Simulation summary

BLYP predicts that HfIrNi₂Ge₂ [P4mm, #99] has a density of states within about 0.4 eV of the Fermi level of 0.740 states/eV per atom.
DFT-LDA gives Sc₂RhGa₈ [Cmmm, #65] a density of states within about 0.4 eV of the Fermi level of 0.341 states/eV per atom.
HISS gives a neutral Sr vacancy (next to 2 Ag, 2 Ge and 8 Si) in Sr2AgGeSi2 [Fmmm] (24-atom cell) a density of states within about 0.4 eV of the Fermi level of 0.258 states/eV per atom.
HSE predicts that the Pt_Ca defect in CaTi₂O₄ [Cmcm, #63] (1 of 6 replaced) has a density of states within about 0.4 eV of the Fermi level of 0.174 states/eV per atom.
optB88-vdW gives the neutral V_Ni defect in Rh₂NiGa₃ [P4/mmm, #123] (supercell size: 24 atoms) a density of states within about 0.4 eV of the Fermi level of 0.433 states/eV per atom.
HSE predicts that LaSc₃Zn₄ [P4/mmm, #123] has a density of states within about 0.4 eV of the Fermi level of 0.646 states/eV per atom.
GGA-PBEsol gives Mo3Al8 [C2/m] (remark: doubtful: the average over energy may be far from the value at the Fermi level itself, and can even change the other way) a density of states within about 0.4 eV of the Fermi level of 0.199 states/eV per atom.
MS1 predicts that the neutral V_Sb defect in Sc₄GaC₂Sb [P-6m2, #187] (supercell size: 32 atoms) has a density of states within about 0.4 eV of the Fermi level of 0.327 states/eV per atom.
r²SCAN+rVV10 gives Pd₅Ni₃ [P4/mmm, #123] a density of states within about 0.4 eV of the Fermi level of 1.046 states/eV per atom, a spin polarisation near the Fermi level of -70.81 % and a largest spin moment on one atom of 1.077 μB.
r²SCAN gives Nb₃S [C2, #5] a density of states within about 0.4 eV of the Fermi level of 0.582 states/eV per atom.
OFR2 gives ordered W₀.₂₅Mo₀.₇₅S₀.₅Te₁.₅ [Pm, #6] a density of states within about 0.4 eV of the Fermi level of 0.335 states/eV per atom.
HSE predicts that ScTaNi₄Ga₂ [Amm2, #38] has a density of states within about 0.4 eV of the Fermi level of 0.435 states/eV per atom.
HSE predicts that the Sb_Ge defect in BaAuAl₂Ge [I4mm, #107] (1 of 5 replaced) has a density of states within about 0.4 eV of the Fermi level of 0.262 states/eV per atom.
GGA-PBEsol predicts that Ga substituting for Sn in SnInO4 [I-4m2] (1 in 5) has a density of states within about 0.4 eV of the Fermi level of 1.091 states/eV per atom.
BEEF-vdW predicts that the Zr_Sr defect (next to 7 Zn) in ordered SrMg₀.₂₅Zn₀.₇₅ [Pmm2, #25] (1 of 16 replaced) has a density of states within about 0.4 eV of the Fermi level of 0.941 states/eV per atom.
r²SCAN predicts that the neutral Ga_Pt defect in RhPt₂Ga₂ [P-3m1, #164] (supercell size: 45 atoms) has a density of states within about 0.4 eV of the Fermi level of 0.238 states/eV per atom.
r²SCAN+SOC gives Sr2Pd4As3 [I-4m2] a density of states within about 0.4 eV of the Fermi level of 0.398 states/eV per atom.
r²SCAN gives the Bi_Ge defect in a sheet of TaGeTe₄ (1 of 6 replaced) (remark: doubtful: the cells may differ in a second way, such as a distortion that only some of them made, so their differences needn't come from the stated change) a density of states within about 0.4 eV of the Fermi level of 0.300 states/eV per atom.
LDA (VWN) gives MgGa5O8 [F-43m] a density of states within about 0.4 eV of the Fermi level of 0.085 states/eV per atom.
HSE predicts that Ba2Au3Zn4Ge [P-4m2] has a density of states within about 0.4 eV of the Fermi level of 0.370 states/eV per atom.
r²SCAN gives Cr₃PdN [Pm-3m, #221] (remark: not the ground state; doubtful) a density of states within about 0.4 eV of the Fermi level of 1.249 states/eV per atom.
DFT-LDA gives Ca₂Ni₃ZnSi₄ [P-4m2, #115] a density of states within about 0.4 eV of the Fermi level of 0.444 states/eV per atom.
LAK gives Heusler NbCo₂Al [Fm-3m, #225] a density of states within about 0.4 eV of the Fermi level of 0.352 states/eV per atom, a spin polarisation near the Fermi level of 28.46 % and a largest spin moment on one atom of 1.376 μB. As measured, NbCo2Al (Fm-3m) has an ordered moment of 0.67 μB (for Co).
GAM gives Mn substituting for V (next to 8 V) in V7Ru [Im-3m] (1 in 28) a density of states within about 0.4 eV of the Fermi level of 1.275 states/eV per atom.